Formula, Symmetry, System, lab value, Method, Remark, Result
MoCrO6, Amm2, +1.5% biaxial strain in the (001) plane, -, DFT (PBEsol), -, calculated band-gap energy 1.24 eV
WReS₄, "P6̄m2, #187", -, -, PBE+D3(BJ), -, crystal density 8.043 g/cm^3; mean nearest-neighbour (NN) spacing 2.403 angstrom; unit-cell edge length a 3.146 angstrom; unit-cell edge length c 12.00 angstrom; mean distance between the rhenium site and the 6 closest atoms 2.398 angstrom
TiRu₃O₈, "P2/m, #10", under biaxial strain of -3% in the (001) plane, -, GFN1-xTB (tight binding), -, E(ε) − E(0) 13.61 meV/atom; average in-plane stress (σ_xx + σ_yy)/2 (tensile > 0) -6.654 GPa
Li₂Ag₃, "I4/mmm, #139", -, -, DFT (PBE), doubtful: it includes the strain energy of another functional's geometry, ΔH_f -0.17 eV/atom
B2 FeCo, -, -, volume = 11.66 Å³/atom (diffraction), WC, -, V/N 11.2 Å^3/atom
lead(II) zirconate, "P4mm, #99", under biaxial strain of +1% in the (001) plane, -, rev-vdW-DF2, -, electron effective mass 0.32 m_0
MnVBi₂, "P3̄m1, #164", -, -, SevenNet-0 (machine-learned potential), -, V/N 23.0 Å^3/atom
TaNbN₂, "Cm, #8", -, -, MACE-MPA-0 (machine-learned potential), -, ΔH_f -0.81 eV/atom
Ba₂AlPSe₆, "P4/mmm, #123", -, -, PW91, -, density of states within about 0.2 eV of the Fermi energy 0.616 states/eV per atom
MgPbAl₄O₈, "F4̄3m, #216", -, -, MACE-MPA-0 (machine-learned potential), -, polycrystalline longitudinal sound velocity 6.677 km s⁻¹; shear sound speed (polycrystalline) 3.110 km s⁻¹; elastic-constant Debye temperature T_D 468.5 K
MgCdZn₂S₄, "P3m1, #156", +1.5% [112̄0] uniaxial strain, -, DFT (PBE), -, hole conductivity effective mass (directional harmonic mean) 0.527 m_0; E(ε) − E(0) 0.937 meV/atom; uniaxial stress σ (positive in tension) 0.928 GPa
ScAlN₂, "Pmc2₁, #26", "ordered, space group Pm, 67% unlike pairs", -, hybrid DFT (HSE06), -, calculated band-gap energy 4.18 eV
Mn₂Ni₄CdGa, "R3̄m, #166", -, -, DFT (PBEsol), -, total magnetic moment per atom 1.04 Bohr magnetons per atom
SnSi₃O₈, "C2/m, #12", under biaxial strain of +2% in the (010) plane, -, PET-OMat-S (machine-learned potential), -, V/N 9.3 Å^3/atom
NdFe₄C₄, "P4₂/n, #86", -, -, DFT (PBE), -, V/N 10.0 Å^3/atom
Ta₂NbN₃, "P6̄, #174", "(101̄0) biaxial strain, ε_∥ = +1%, ε_⊥ = 0", -, DFT (PBEsol), -, E(ε) − E(0) 5.062 meV/atom; average in-plane stress (σ_xx + σ_yy)/2 (tensile > 0) 7.359 GPa
Y₂Sc₃N₅, "C2/m, #12", under biaxial strain of +2% in the (100) plane, -, DFT (PBEsol), -, E(ε) − E(0) 12.41 meV/atom; average in-plane stress (σ_xx + σ_yy)/2 (tensile > 0) 7.873 GPa
fcc metallic silver, -, -, volume = 16.87 Å³/atom (diffraction), GFN1-xTB (tight binding), -, V/N 18.9 Å^3/atom
In₃GaPAs₃, "Pm, #6", -, -, DFT-LDA, -, ΔH_f -0.22 eV/atom
LaAg₂, "P6/mmm, #191", -, -, DFT (r2SCAN), without LO-TO splitting, ω_max(Γ) 153 cm-1
β-gallium monosulfide, "P6₃/mmc, #194", -, bulk modulus = 37 GPa, DFT-LDA, -, compression modulus 39 GPa
Mn4CoNi5, P4/mmm, -, -, PET-OMat-S (machine-learned potential), doubtful: it relaxed to a cell whose proportions differ from the given one's by over 8%, Voigt–Reuss–Hill shear modulus 55.28 GPa; VRH-averaged elastic modulus E 147.2 GPa; C11 218.3 GPa; C12 63.38 GPa; C13 150.8 GPa; C33 203.2 GPa
potassium chlorostannate, "Fm3̄m, #225", +1.2% [110] uniaxial strain, -, DFT (r2SCAN), -, calculated direct band gap 2.800 eV
rock salt lanthanum mononitride, "Fm3̄m, #225", -, volume = 18.30 Å³/atom (diffraction), DFT-LDA, -, V/N 18.0 Å^3/atom
WVSe3Te, P3m1, on the lattice of WMoSe3Te, -, rev-vdW-DF2, -, total magnetic moment per atom 0.14 Bohr magnetons per atom
PrZnPO, "R3̄m, #166", using the GdZnPO cell parameters, -, DFT (PBEsol), -, mean nearest-neighbour (NN) spacing 2.337 angstrom; mean distance between the praseodymium site and the 4 closest atoms 2.318 angstrom
Ba₂HgFeS₄, "P4/mmm, #123", under biaxial strain of -0.5% in the (110) plane, -, SevenNet-l3i5 (machine-learned potential), -, V/N 29.4 Å^3/atom
KCrH₃, "Pm3̄m, #221", -, -, DFT (PBEsol), -, V/N 11.4 Å^3/atom
W2Ta2Si3Ge, Pmm2, -, -, PET-OMAD-S (machine-learned potential), -, ΔH_f -0.19 eV/atom
rutile tin(IV) oxide, -, under biaxial strain of -1% in the (110) plane, SnO2 (P42/mnm): band gap = 3.6 eV (n-type), HSEsol, -, calculated direct band gap 2.976 eV
InSbSTe2, R3m, -, -, PBE+D3(BJ), without LO-TO splitting, ω_max(Γ) 213 cm-1
Ta₄NbVN₆, "P6̄, #174", P = 2.5 GPa, -, DFT (r2SCAN), -, relative volume variation -0.796 %